Formula  Space group  Case  Method  Remark  Result  experiment
AgZnIn2  R-3m  +1.2% biaxial strain in the (0001) plane  r2SCAN  doubtful  average Fermi velocity 9.833 10⁵ m/s  -
Zn₂Sn₃SeTe₄  R3m  -  PET-OMat-S (machine-learned potential)  -  lowest optical phonon frequency at Γ (imaginary shown as negative) -34.21 cm-1  -
NiRu₂GeSi₂  P4/mmm  -  optB86b-vdW  -  bulk modulus 216 GPa  -
Ta3CuAu2Zn6  Cmmm  -  PBEsol  -  θ_D from elastic constants 288.4 K  -
rock-salt indium arsenide  -  -  r2SCAN  -  V/N 22.9 Å³ per atom  InAs (F-43m): volume = 27.79 Å³/atom (diffraction)
WSeTe  P1̄  C2/m ordering  SOGGA11  -  density of states within about 0.4 eV of the Fermi energy 0.258 states/eV per atom  -
V₅Te₄  I4/m  pressurized to 6 GPa  BEEF-vdW  doubtful: the result may owe much to the strain of another method's geometry  density of states within about 0.2 eV of the Fermi energy 0.643 states/eV per atom; degree of spin polarisation around E_F -8.66 %; largest local magnetic moment (spin contribution) 0.133 Bohr magnetons  -
LiYBaTe₃  P2₁/m  cell parameters taken from BaYLiSe₃  B1WC  -  calculated direct band gap 1.131 eV  -